Computed values

| Crystal | Symmetry | Case | Functional | Remark | Result | expt. |
|---|---|---|---|---|---|---|
| AcAgOSe | No. 129 | (110) biaxial strain, ε = +1% | r²SCAN+D3(BJ) | - | strain energy per atom 1.583 meV/atom; mean in-plane stress (negative in compression) 1.190 GPa | - |
| B4N2AsP | No. 6 | at p = 3 GPa | GFN1-xTB (tight binding) | - | atomic volume 9 Å³ per atom | - |
| MgSnBr6 | No. 148 | - | GW (G₀W₀@r²SCAN) | - | calculated band gap 3.0 eV | - |
| FrRbAg2Te2 | No. 164 | - | HSE06 | without LO-TO splitting | highest-frequency Γ mode without LO–TO splitting 127 cm^-1 | - |
| Ca4IrRh3Ag2 | Cm | - | r²SCAN+SOC | - | atomic volume 21 Å³ per atom | - |
| Ba2MgV2O8 | No. 166 | - | PBEsol | - | lowest zone-centre optic mode frequency (negative when imaginary) -113.0 cm^-1; average ε_∞ 4.147; directionally averaged long-wavelength refractive index 2.037; refractive index difference n_e − n_o 0.048 | - |
| FrCsAt2 | No. 123 | - | LDA | - | electron effective mass m* 0.20 m_e | - |
| PrNiC2 | No. 38 | - | MS-B86bl | - | atomic volume 13 Å³ per atom | - |
| CoIn2 | No. 123 | - | r²SCAN+rVV10 | - | DOS within ~0.2 eV of E_F 0.630 states/eV per atom; mean Fermi velocity ⟨v_F⟩ 5.134 10⁵ m/s | - |
| FrAgCu2Se2 | No. 12 | ε_biax = +2% in the (010) plane, all other strains zero | HSE06 | - | calculated band gap 2.6 eV | - |
| ZrPtSe2Te2 | No. 156 | - | HSE06+D3(BJ) | without LO-TO splitting | highest-frequency Γ mode without LO–TO splitting 260 cm^-1 | - |
| Ti4GaSn | No. 187 | (11-20) biaxial strain, ε = -3% | HSE06 | - | DOS within ~0.2 eV of E_F 0.608 states/eV per atom; strain energy per atom 26.83 meV/atom; mean in-plane stress (negative in compression) -9.040 GPa | - |
| FrRbSe4 | No. 12 | - | PBEsol | - | atomic volume 33 Å³ per atom | - |
| CaZn5O6 | No. 21 | - | r²SCAN | - | electron effective mass m* 0.25 m_e | - |
| BaMgSnSe4 | No. 125 | in the BaMgTiSe4 lattice | r²SCAN | - | calculated min. direct gap 2.108 eV | - |
| Ra2ZrSnO6 | No. 225 | (001) biaxial strain, ε = +2% | r²SCAN | - | static dielectric constant 27 | - |
| MgIrP | No. 187 | - | LDA | doubtful | mean Fermi velocity ⟨v_F⟩ 6.024 10⁵ m/s | - |
| Hg3S2Se | No. 31 | - | r²SCAN | - | calculated band gap 0.0 eV | - |
| Cs2HgGeSe4 | No. 121 | - | r²SCAN | - | calculated min. direct gap 2.085 eV | - |
| MgCd2HgS4 | No. 6 | uniaxial [001] strain of +2.4%, laterally clamped | DD-RSH-CAM | - | calculated min. direct gap 2.591 eV | - |
| Cs3TaO2S2 | No. 44 | at p = 0.5 GPa | r²SCAN | - | atomic volume 33 Å³ per atom | - |
| Sc2ZnAl | P4/mmm | +1% biaxial strain in the (110) plane | LDA | - | DOS within ~0.2 eV of E_F 0.667 states/eV per atom; mean Fermi velocity ⟨v_F⟩ 3.335 10⁵ m/s | - |
| Cd5ZnS4Se2 | No. 156 | - | r²SCAN | - | formation enthalpy -0.8 eV per atom | - |
| CaMg2Sb2 | No. 164 | under uniaxial strain of +1% in the [11-20] direction | PBEsol | - | lowest zone-centre optic mode frequency (negative when imaginary) 77.16 cm^-1; lattice thermal conductivity at 300 K, averaged over x, y and z 5.034 W m-1 K-1; lattice thermal conductivity perpendicular to the c axis at 300 K 5.055 W m-1 K-1; c-axis component of the lattice thermal conductivity tensor at 300 K 4.992 W m-1 K-1; mean phonon thermal conductivity κ_ph at 300 K, excluding phonon-isotope scattering 5.091 W m-1 K-1 | unstrained CaMg2Sb2 (P-3m1): thermal conductivity 4.55 W/(m K) (polycrystal, 295 K, laser flash) |